Simulation summary

crystal & space group & system & theory & calculated E$_{gap}$ [eV] & measured \\
\hline
CsLi$_2$Bi & Pmmn, no. 59 & - & HSE06 & 0.86 & - \\
KSbS2 & C2/c & - & HSE06 & 2.29 & band gap = 1.67 eV (polycrystal, 300 K, database entry flagged as not calculated) \\
Ti2C & P-31m & on the lattice of W2C & HSE06 & 0.00 & - \\
RbLiO & P4/nmm, no. 129 & - & B3PW91 & 2.31 & - \\
TaAu & P4/mmm, no. 123 & 3 + 3 superlattice & HSE06 & 0.00 & - \\
MoCr7 & I4/mmm & +2% biaxial strain in the (001) plane & LDA & 0.00 & - \\
HfNb$_4$ & Fmmm, no. 69 & - & r²SCAN & 0.00 & - \\
Ca2FeAgO6 & R-3 & on the lattice of Sr2FeAgO6 & PBEsol & 0.00 & - \\
RbAcTe$_2$ & P6$_3$/mmc, no. 194 & on the lattice of CsAcTe2 & PBEsol & 1.84 & - \\
Zr$_3$W$_2$AlC$_2$ & P3m1, no. 156 & - & SCAN & 0.00 & - \\
CsCuPo & P4/nmm & - & r2SCAN+D3(BJ)-ATM & 0.35 & - \\
B1 lead sulphide & - & +3% shear strain between [110] and [001] & HSE06 & 0.58 & unstrained PbS (Fm-3m): band gap = 0.41 eV (direct) \\